Computed values

PET-OMat-S (machine-learned potential) run on CuAl7 (Cmmm, orthorhombic), neutral Cu antisite on the Al site (Cu_Al) (next to 11 Al and 1 Cu), 32-atom supercell, Cu-rich conditions finished: defect formation energy = -0.26 eV
r²SCAN run on CrNiAs (P-62m, hexagonal), Ga substituting for As (Ga_As) (next to 3 Cr and 6 Ni), site fraction 1/9 (remark: doubtful: it includes the strain energy of another functional's geometry) finished: substitution energy = 0.40 eV
GGA-PBE run on bcc iron, (001) facet, 5.7-Å-thick slab finished: net moment = 2.73 μB per atom
LAK run on GaBP2 (R3m, rhombohedral), (11-20) facet, 7.1-Å-thick slab finished: electron affinity = 4.50 eV
MACE-MPA-0 (machine-learned potential) run on Pt3Au (C2/c), (001) surface, 4.6 Å film finished: surface energy = 1.33 J/m²
r²SCAN run on MnP-type PdSn finished: volume = 19.5 Å³ per atom [experiment: volume 18.74 Å³/atom (diffraction)]
LDA run on Cd3Mg2ZnS4Se2 (P3m1, trigonal) finished: mean electron mass = 0.13 electron masses
GGA-PBE run on NbSeTe (P63mc, hexagonal), two-dimensional crystal, 1 monolayer finished: density of states within about 0.2 eV of the Fermi level = 1.026 states/eV per atom